DFT results

Formula, Space group, Case, Functional, Result, measured
B2 MgAg, Pm-3m, +0.75% biaxial strain in the (111) plane, PBEsol, unit cell dimension a 3.297 Å; ρ 6.127 g cm⁻³; mean nearest-neighbour distance 2.836 Å; smallest first-neighbour distance of magnesium 2.836 Å; longest Mg bond length in the first coordination shell 2.861 Å; lattice strain Δd/d_0 of the (111) planes -0.264 %, "unstrained MgAg (beta', Pm-3m): density 6.111 g/cm³ (single crystal, 77 K); unstrained MgAg (Pm-3m): a = 3.28 Å (diffraction)"
defect stannite zinc indium selenide, -, -, PBE, unit cell dimension a 5.874 Å; c-axis lattice parameter 11.57 Å; ρ 5.084 g cm⁻³; mean nearest-neighbour distance 2.541 Å, "a = 5.71, c = 11.449 Å (defect zincblende, MgIn2Te4 type); ZnIn2Se4 (defect chalcopyrite, I-4): density 5.44 g/cm³"
anti-NiAs-type niobium nitride, -, -, PBE, unit cell dimension a 2.983 Å; c-axis lattice parameter 5.564 Å; ρ 8.283 g cm⁻³; mean nearest-neighbour distance 2.214 Å; smallest first-neighbour distance of nitrogen 2.214 Å; longest N bond length in the first coordination shell 2.214 Å, "a = 2.97, c = 5.55 Å (δ'); NbN (cubic, Fm-3m): density 8.47 g/cm³ (298 K)"
cubic perovskite PbSnO3, Pm-3m, at 9 GPa, PBE, unit cell dimension a 4.042 Å; ρ 9.400 g cm⁻³; mean nearest-neighbour distance 2.189 Å; smallest first-neighbour distance of tin 2.021 Å; longest Sn bond length in the first coordination shell 2.021 Å; (V − V_0)/V_0 -5.197 %, PbSnO3 (phase not stated) at ambient pressure: density 8.1 g/cm³
C8GeSi7, "P3m1, trigonal", -1.5% uniaxial strain along [0001], PBE, unit cell dimension a 3.117 Å; c-axis lattice parameter 20.10 Å; ρ 3.587 g cm⁻³; mean nearest-neighbour distance 1.886 Å; smallest first-neighbour distance of silicon 1.875 Å; longest Si bond length in the first coordination shell 1.901 Å, -
LuSi6V6, "P6/mmm, hexagonal", -, PBE, unit cell dimension a 5.141 Å; c-axis lattice parameter 8.244 Å, -
HfMoN2, "P-3m1, trigonal", -, r²SCAN, unit cell dimension a 2.958 Å; c-axis lattice parameter 5.754 Å; ρ 11.52 g cm⁻³; mean nearest-neighbour distance 2.229 Å; smallest first-neighbour distance of nitrogen 2.225 Å; longest N bond length in the first coordination shell 2.241 Å, -
TiTaAl2, Pmmm, -, PBEsol, unit cell dimension a 2.813 Å; b 4.061 Å; c-axis lattice parameter 5.614 Å; ρ 7.321 g cm⁻³; mean nearest-neighbour distance 2.797 Å, -
Br2Cs2I4Sn, "Imm2, orthorhombic", +0.8% uniaxial strain along [001], PBE, unit cell dimension a 8.412 Å; b 11.75 Å; c-axis lattice parameter 8.409 Å; ρ 4.202 g cm⁻³; mean nearest-neighbour distance 3.104 Å; smallest first-neighbour distance of cesium 4.152 Å, -
YInAlN3, Imm2, at 8 GPa, r²SCAN, unit cell dimension a 3.153 Å; b 4.618 Å; c-axis lattice parameter 9.492 Å; ρ 6.554 g cm⁻³; mean nearest-neighbour distance 2.154 Å; smallest first-neighbour distance of nitrogen 2.083 Å, -
zinc sulfide, "P3m1, trigonal", -, r²SCAN, unit cell dimension a 3.809 Å; c-axis lattice parameter 49.77 Å; ρ 4.140 g cm⁻³; mean nearest-neighbour distance 2.332 Å; d_min(Zn–any atom) 2.332 Å, "ZnS (hexagonal, P63mc): density 4.09 g/cm³"
Al3Ga2InN6, "P3m1, trigonal", -1% uniaxial strain along [0001], PBEsol, unit cell dimension a 3.206 Å; c-axis lattice parameter 15.48 Å; ρ 5.050 g cm⁻³; mean nearest-neighbour distance 1.919 Å; smallest first-neighbour distance of aluminum 1.883 Å; longest Al bond length in the first coordination shell 1.933 Å, -